Ba1 Ca1 Cl2 F2 (P4mm, no. 99), -0.8% [001] uniaxial strain
functional: LDA
a: 4.051 angstrom
unit-cell edge length c: 6.832 angstrom
mass density: 4.241 g/cm3
avg. NN distance r_NN: 2.586 angstrom
minimum first-shell coordination distance d_min of F: 2.352 angstrom
longest center-to-vertex distance in the F coordination polyhedron: 2.992 angstrom

Al1 As3 Ga2 In3 P3 (P31m, no. 157), P31m site ordering, fraction of unlike pairs = 67%
functional: GGA-PBE
a: 7.126 angstrom
unit-cell edge length c: 6.823 angstrom
mass density: 4.586 g/cm3
avg. NN distance r_NN: 2.503 angstrom

α-NaOH (Cmcm, no. 63), at 1.5 gigapascals
functional: GGA-PBE
a: 3.404 angstrom
b: 10.94 angstrom
unit-cell edge length c: 3.386 angstrom
mass density: 2.106 g/cm3
avg. NN distance r_NN: 1.419 angstrom
minimum first-shell coordination distance d_min of O: 0.973 angstrom
measured: NaOH (Cmcm) at ambient pressure: density 2.03 g/cm³; NaOH (alpha, orthorhombic, Cmcm): a = 3.404 Å (300 K, Cmcm setting, synchrotron powder X-ray diffraction, on the paper's own axes)

Ruddlesden-Popper Sr2MnO4, -1% [110] uniaxial strain
functional: r²SCAN
a: 3.772 angstrom
unit-cell edge length c: 12.55 angstrom
mass density: 5.473 g/cm3
avg. NN distance r_NN: 2.083 angstrom
minimum first-shell coordination distance d_min of O: 1.886 angstrom
longest center-to-vertex distance in the O coordination polyhedron: 1.947 angstrom
measured: unstrained Sr2MnO4 (K2MgF4 type, I4/mmm): a = 3.79, c = 12.43 Å

CoPd2NiGe4 (Pm), +2% biaxial strain in the (001) plane
functional: GGA-PBEsol
a: 5.671 angstrom
b: 3.492 angstrom
unit-cell edge length c: 5.922 angstrom
mass density: 8.793 g/cm3
avg. NN distance r_NN: 2.403 angstrom
minimum first-shell coordination distance d_min of Co: 2.388 angstrom

Fe6 Ge6 Lu4 Os1 (Im-3m, no. 229)
functional: GGA-PBE
a: 8.099 angstrom

α-NiMoO4 (C2/m)
functional: PBE+U
a: 9.687 angstrom
b: 8.851 angstrom
unit-cell edge length c: 7.756 angstrom
conventional unit cell angle β: 114.1 degrees
measured: a = 9.592, b = 8.755, c = 7.655 Å (powder, X-ray diffraction, on the paper's own axes)

Cl1 Ni3 P1 Sn2 (R3m, no. 160), +2% [11-20] uniaxial strain
functional: GGA-PBE
a: 5.507 angstrom
unit-cell edge length c: 13.51 angstrom
mass density: 6.653 g/cm3
avg. NN distance r_NN: 2.331 angstrom
minimum first-shell coordination distance d_min of Sn: 2.646 angstrom
longest center-to-vertex distance in the Sn coordination polyhedron: 3.311 angstrom